W-Rh-Ni compound WRhNi₂ (No. 123), in the unit cell of TaRhNi₂ by DFT-r2SCAN => net magnetization 0.23 μB per atom
Sc-Ag-Ni-Al compound Sc₄Ag₂NiAl (No. 166) by DFT-r2SCAN => elastic stiffness coefficient c33 170.3 GPa, elastic stiffness coefficient c44 34.39 GPa, Poisson's ratio (Hill) 0.332, longitudinal sound speed in the polycrystalline material 5.114 km s⁻¹, speed of sound (shear waves, polycrystal) 2.562 km s⁻¹, ΘD (elastic) 322.0 K
ordered LaTa₀.₅Nb₀.₅O₄ (No. 5) by DFT-HSE06 => calculated band gap 5.29 eV
CsNbCl₃ (cesium niobium chloride) (No. 194) by MACE-MPA-0 (machine-learned potential) (remark: doubtful: it relaxed to a cell whose proportions differ from the given one's by over 8%) => elastic stiffness coefficient c44 6.90 GPa, Poisson's ratio (Hill) 0.304, longitudinal sound speed in the polycrystalline material 2.464 km s⁻¹, speed of sound (shear waves, polycrystal) 1.308 km s⁻¹, ΘD (elastic) 142.1 K
cinnabar (HgS) (P3221), at 0.5 GPa by optPBE-vdW => directional harmonic mean hole mass ⟨1/mh*⟩⁻¹ 1.342 m0
Mn-Co-Pt compound MnCo₂Pt₉ (No. 123) by DFT-HSE06 => electronic DOS in a window of about ±0.4 eV centered on the Fermi energy 0.541 states/eV per atom, spin polarization P close to the Fermi level -3.35 %, maximum site-projected spin moment 4.339 Bohr magnetons
MnAl6 (Cmcm), +1.2% shear strain between [001] and [100] by DFT-r2SCAN => electronic DOS in a window of about ±0.4 eV centered on the Fermi energy 0.313 states/eV per atom, strain energy Es 0.435 meV per atom, shearing stress 0.775 GPa
MnPtTe (manganese platinum telluride) (No. 160), ε_[11̄00] = -0.5%, uniaxial by DFT-r2SCAN => volume per atom 21.0 Å³ per atom
TaAl6 (C2/m) by DFT-PBEsol => electronic DOS in a window of about ±0.2 eV centered on the Fermi energy 0.475 states/eV per atom, Voigt–Reuss–Hill shear modulus 43.47 GPa, aggregate Young's modulus Y (VRH) 114.2 GPa, Poisson's ratio (Hill) 0.314, longitudinal sound speed in the polycrystalline material 5.674 km s⁻¹, speed of sound (shear waves, polycrystal) 2.956 km s⁻¹
ordered In₀.₂₅Al₀.₇₅P₀.₅Sb₀.₂₅As₀.₂₅ (No. 8) by r2SCAN+D3(BJ) => directional harmonic mean hole mass ⟨1/mh*⟩⁻¹ 0.257 m0
Y₃ScGa₂Se₆ (yttrium scandium gallium selenide) (No. 8), (100)-plane biaxial strain: -0.8% by PET-OMAD-S (machine-learned potential) => strain energy Es 0.952 meV per atom, mean in-plane normal stress in the tension-positive convention -0.813 GPa
KCO₂H (No. 63) by AM05 => directional harmonic mean hole mass ⟨1/mh*⟩⁻¹ 2.711 m0
CoNiZnO₄ (cobalt nickel zinc oxide) (No. 74), at 10 GPa by BEEF-vdW => net magnetization 0.14 μB per atom
BaMoS₄ (barium molybdenum sulfide) (No. 88) by DFT-HSE06 => volume per atom 28.6 Å³ per atom
Sc2AsSb (Imma) by SevenNet-l3i5 (machine-learned potential) => volume per atom 23.1 Å³ per atom
Cd5SeTe4 (I-4m2) by WC => calculated band gap 0.43 eV [measured: Cd5SeTe4 (alloy, F-43m): band gap = 1.43 eV (photoluminescence)]